First-principles data

Crystal; Space group; Method; Result; expt.
titanium nickel silicide (TiNiSi4); Amm2; SevenNet-l3i5 (machine-learned potential); average volume per atom 13 A^3/atom; -
cobalt; Im-3m; DFT-r2SCAN; "D(E) averaged from about 0.2 eV below to about 0.2 eV above EF 0.919 states/eV per atom; average band velocity magnitude at EF 5.064 10⁵ m/s; spin polarization ratio near the Fermi energy -72.20 %; largest single-site spin moment (m_max) 1.956 μ_B"; Co (Im-3m): ordered moment = 1.7 μB (film, for Co)